We ran r2SCAN meta-GGA on Ru2P3N in Pm and found that its average volume per atom is 13.2 Å³ per atom.
We ran PET-OMat-S (machine-learned potential) on rhombohedral CoPt in R3m, No. 160 and found that its average volume per atom is 13.6 Å³ per atom. Experiment gives CoPt (P4/mmm) a volume of 13.34 Å³/atom (diffraction).
We ran GGA-PBEsol on Ti5GeSb2 in I4/mcm and found that its average volume per atom is 17.1 Å³ per atom.
When Sr2CdO3 in P-3m1 is calculated with HSE06 hybrid DFT, the average volume per atom is 15.5 Å³ per atom.
We ran DFT-LDA on cubic antiperovskite NSbSr3 and found that its average volume per atom is 26.1 Å³ per atom.
We ran r2SCAN+SOC on orthorhombic AgW in Cmme, No. 67 and found that its average volume per atom is 16.5 Å³ per atom.
When tetragonal Hf4Rh3Zn in I4/mmm, No. 139 is calculated with r2SCAN meta-GGA, the average volume per atom is 17.6 Å³ per atom.
We ran r2SCAN meta-GGA on hexagonal GaMgPd in P-62m, No. 189 and found that its average volume per atom is 16.2 Å³ per atom.
When orthorhombic C2PtV5 in Immm, No. 71 is calculated with r2SCAN meta-GGA, the average volume per atom is 11.4 Å³ per atom.
We ran MACE-MPA-0 (machine-learned potential) on tetragonal NbSbSi in P4/nmm, No. 129 and found that its average volume per atom is 18.8 Å³ per atom.
When orthorhombic GeTi3 in Cmcm, No. 63 is calculated with MACE-MPA-0 (machine-learned potential), the average volume per atom is 16.0 Å³ per atom.
When tetragonal Ga5NP4 in I-4, No. 82 is calculated with HSE06 hybrid DFT, the average volume per atom is 18.2 Å³ per atom.
We ran r2SCAN meta-GGA on tetragonal Cu4Ni5 in I4/mmm, No. 139 (remark: doubtful) and found that its average volume per atom is 10.9 Å³ per atom.
When ZrTiO4 in Pmc21 is calculated with DFT-LDA, the average volume per atom is 12.4 Å³ per atom.
We ran r2SCAN meta-GGA on monoclinic GaRu4Zr3 in C2/m, No. 12 and found that its average volume per atom is 16.3 Å³ per atom.
We ran r2SCAN meta-GGA on orthorhombic HfSi2Ta2Ti in Fmm2, No. 42 and found that its average volume per atom is 17.2 Å³ per atom.